{"compound": "NpPt2Zn4", "space_group": "P42/mnm", "method": "r2SCAN", "density ρ [g/cm^3]": 12.34, "energy relative to competing phases [meV per atom]": -48, "E_coh [eV/atom]": 3.74, "DOS at EF [per eV per atom]": 0.36}
{"compound": "BiNd2N", "space_group": "P4/nmm", "method": "r2SCAN+rVV10", "remark": "4f moments left out", "net magnetization [μ_B/atom]": 0.00}
{"compound": "angelellite (Fe4O11As2)", "method": "r2SCAN+U (on a learned potential's structures, which DFT didn't relax again where its forces were small, with any size correction from that potential's own relaxations)", "remark": "here with no correction for the supercell's size", "V_O hopping barrier E_mig for the easiest percolating pathway [eV]": 2.18}
{"compound": "SnMgRb2Te4", "space_group": "I-42m", "system": "neutral V(Sn)", "method": "r2SCAN+rVV10", "net magnetic moment of the vacancy supercell relative to the pristine supercell [μ_B]": 0.00}
{"compound": "AcGaO3", "space_group": "Pm-3m", "method": "r2SCAN", "calculated band gap [eV]": 3.92}
{"compound": "Fe3Ta4", "space_group": "P6/mmm", "method": "r2SCAN", "calculated band gap [eV]": 0.00}
{"compound": "Ga9Os2Lu3", "space_group": "Immm", "method": "r2SCAN", "compression modulus [GPa]": 121}
{"compound": "Pb3TlSe4", "space_group": "Cmmm", "method": "r2SCAN+rVV10", "compression modulus [GPa]": 51}
{"compound": "Ba5B3O9F", "space_group": "Pnma", "method": "r2SCAN", "V/N [A^3/atom]": 16.2, "lab value": "volume 16.12 Å³/atom (293 K, diffraction)"}
{"compound": "dysprosium stannate (Dy2Sn2O7)", "space_group": "Fd-3m", "method": "HSE06", "remark": "4f levels left out", "calculated band gap [eV]": 4.53}
{"compound": "SrSn2O3", "space_group": "Pcca", "method": "optB86b-vdW", "formation energy [eV/atom]": -1.97}
{"compound": "Sc2VIr5B2", "space_group": "P4/mbm", "method": "r2SCAN", "density ρ [g/cm^3]": 13.87, "energy relative to competing phases [meV per atom]": 19, "E_coh [eV/atom]": 6.93, "DOS at EF [per eV per atom]": 0.24}